Computed values

YbRu2Ge2 [I4/mmm], neutral germanium monovacancy (V_Ge), 25-atom cell
functional: DFT-HSE06
remark: doubtful
near-Fermi-level density of states (DOS, window half-width ≈ 0.4 eV): 0.457 states/eV per atom

VW5N6 [P-6m2], neutral tungsten monovacancy (v_W) (site 2 of 3), 48-atom cell
functional: DFT-PBEsol
near-Fermi-level density of states (DOS, window half-width ≈ 0.4 eV): 0.420 states/eV per atom

K2Mo2O7 [P-1], N substituting for O (site 3 of 7), 1 in 28
functional: r2SCAN+rVV10
total magnetic moment per cell: 1 μ_B
maximum spin magnetic moment on a single atom: 0.630 μ_B

Y2PtTe [R3m], (11-20) surface, 10.3 Å film
functional: DFT-HSE06
remark: doubtful: it includes the strain energy of another functional's geometry
E_surf: 1.00 J/m²

orthorhombic AGS(010) surface, 4.0 Å film
functional: HISS
calculated direct band gap: 4.036 eV
experiment: AgGaS2 (Pna21): band gap = 2.7 eV (nanostructure, 295 K, optical absorption)

Ga2Si2O7 [C2/m], lead substituting for gallium (Pb_Ga), 1 in 8
functional: TASK
total magnetic moment per cell: 1 μ_B
maximum spin magnetic moment on a single atom: 0.296 μ_B

Cs2ReFBr5(100) surface [I4mm], 11.2 Å film
functional: HISS
remark: not the ground state
maximum spin magnetic moment on a single atom: 1.722 μ_B

Hf5Ti2C3N4 [R3m]
functional: revTPSS
near-Fermi-level density of states (DOS, window half-width ≈ 0.4 eV): 0.274 states/eV per atom

CoPd, (0001) film, about 8 Å thick ({111} on the underlying cubic axes), with Ru for the outermost Pd
functional: PBEsol+SOC
total magnetic moment per atom: 0.94 Bohr magnetons per atom

La2RuFeSi4(010) surface [Amm2], 6.3 Å film
functional: DFT-HSE06
remark: doubtful
WF: 3.65 eV

Ti3TaNb2Ru6 [P-3m1], neutral Ti-on-Nb antisite, 36-atom cell
functional: DFT-PBEsol
near-Fermi-level density of states (DOS, window half-width ≈ 0.4 eV): 1.034 states/eV per atom

In4Sb3P [P-43m]
functional: MACE-MPA-0 (machine-learned potential)
cell volume per atom: 33.5 Å3/atom